First-principles data

We ran HSEsol on tausonite (SrTiO3) (uniaxially strained by -1% along [110]) and found that its computed min. direct gap is 3.593 eV. In experiments on unstrained SrTiO3 (cubic perovskite, Pm-3m), the smallest direct gap is 3.75 eV. We ran PBEsol on a nanosheet of MnFeTe2 (-2% in-plane uniaxial strain perpendicular to the shortest lattice vector) and found that its N(E) within ~0.2 eV of E_F is 0.604 states/eV per atom, its spin polarization near E_F is 50.44 %, its highest spin moment of any atom is 2.085 μB, its E_strain is 0.189 meV/atom and its uniaxial stress (tension positive) is -0.071 N/m. When SnGeCS (R3m) (at 4 gigapascals) is calculated with PET-OMAD-S (machine-learned potential), the cell volume per atom is 17.8 Å^3/atom. When CuAlI4 (P2/m) (at 1.5 GPa) is calculated with PBE+D3(BJ), the conduction-band effective mass is 0.50 m_0. We ran MEAM (force field) on B2 CoFe (-3% strain along the [110] axis, no transverse cell relaxation) and found that its frequency of the lowest Γ-point optical mode (negative values denote imaginary frequencies) is 281.3 cm^-1. When La2MnAlO6 (C2/m) is calculated with SCAN, the net spin moment is 0.40 Bohr magnetons per atom. We ran LDA on TiPtSe4 (P2/m) (remark: doubtful: it includes the strain energy of another functional's geometry) and found that its ΔE_f is -0.68 eV/atom. When ordered CdS0.25Se0.75 (Cm) (+3% strain along the [010] axis, no transverse cell relaxation) is calculated with PBEsol, the hole effective mass (harmonic mean over directions) is 0.179 m_0, the E_strain is 5.273 meV/atom and the uniaxial stress σ (positive in tension) is 2.214 GPa. When ordered Al0.75Ga0.25P (P-43m) (uniaxially strained by +0.75% along [001]) is calculated with PET-OMat-S (machine-learned potential), the cell volume per atom is 20.9 Å^3/atom. When ordered W0.5Mo0.5N (R3) is calculated with PBEsol, the bulk modulus is 397 GPa. We ran PBE on ordered InP0.8As0.2 (I-4m2) (-0.75% (001) biaxial strain) and found that its computed band gap is 0.22 eV. We ran PBE on RhCo2 (C2/m) and found that its ΔE_f is 0.07 eV/atom. We ran r²SCAN on Hf2TiNiSi4 (Pm) and found that its N(E) within ~0.2 eV of E_F is 0.518 states/eV per atom. We ran SCAN on S (P3221) and found that its hole effective mass (harmonic mean over directions) is 0.799 m_0. When IrCoAl4 (Cmmm) is calculated with MACE-MPA-0 (machine-learned potential), the Voigt–Reuss–Hill shear modulus is 72.31 GPa and the E_VRH is 185.6 GPa. We ran HSE06 on SnSi2CGe2 (P3m1) and found that its computed band gap is 0.00 eV. We ran r²SCAN on In2GaYN4 (Pm) (uniaxially strained by -1% along [001]) and found that its distance from indium to the furthest atom in its first coordination sphere is 2.181 angstrom and its mean strain normal to the load axis is 0.384 %. When Te2MoO9 (Cmmm) is calculated with PET-MAD-S 1.6 (machine-learned potential), the cell volume per atom is 14.7 Å^3/atom. When a nanosheet of MgI2 is calculated with HSE06@PBE, the computed band gap is 4.61 eV. We ran HSE06@PBE on ordered Ge0.5Si0.5O2 (P21) (-1.5% (001) biaxial strain) and found that its computed band gap is 5.94 eV. When ordered Sc0.25Ga0.25Al0.5N (P-42m) (-1.6% (001) biaxial strain) is calculated with r²SCAN, the computed min. direct gap is 4.088 eV. When Si3C (R3m) (at 10 gigapascals) is calculated with PBE, the cell volume per atom is 13.4 Å^3/atom. When SnWO5 (Pm) (at 15 gigapascals) is calculated with WC, the cell volume per atom is 12.2 Å^3/atom. We ran rSCAN on CsGaOTe (Pmm2) and found that its N(E) within ~0.2 eV of E_F is 0.174 states/eV per atom and its mean magnitude of the group velocity on the Fermi surface is 9.574 10⁵ m/s. We ran r²SCAN on ordered Ge0.2Si0.8C (P3m1) and found that its frequency of the lowest Γ-point optical mode (negative values denote imaginary frequencies) is 138.3 cm^-1. When ideal β-cristobalite GeO2 (Fd-3m) is calculated with HSEsol, the computed band gap is 4.93 eV. Experiment gives GeO2 (rutile, P42/mnm) a band gap of 4.68 eV (10 K, optical absorption). We ran BLYP on layered LiCoO2 (R-3m) (-1.5% biaxial strain in the (11-20) plane) (remark: doubtful) and found that its hole effective mass (harmonic mean over directions) is 4.195 m_0. We ran rev-vdW-DF2 on AuCl (I4/mmm) and found that its ΔE_f is 0.02 eV/atom. When AuCl (I41/amd) is measured, the formation enthalpy is -0.18 eV/atom (298 K, thermochemical tables). When In6SbAs5 (P3m1) is calculated with r²SCAN+D3(BJ), the computed band gap is 0.00 eV. We ran r²SCAN on ThAl (Cmcm) and found that its frequency of the lowest Γ-point optical mode (negative values denote imaginary frequencies) is 83.60 cm^-1. We ran r²SCAN on Rh3Ge2Se2 (R-3m) (on the lattice of Rh3Pb2Se2) and found that its N(E) within ~0.2 eV of E_F is 0.380 states/eV per atom. We ran PBE+D3(BJ) on TaMo3S8 (Imm2) (uniaxially strained by +1% along [001]) (remark: doubtful) and found that its N(E) within ~0.4 eV of E_F is 0.228 states/eV per atom.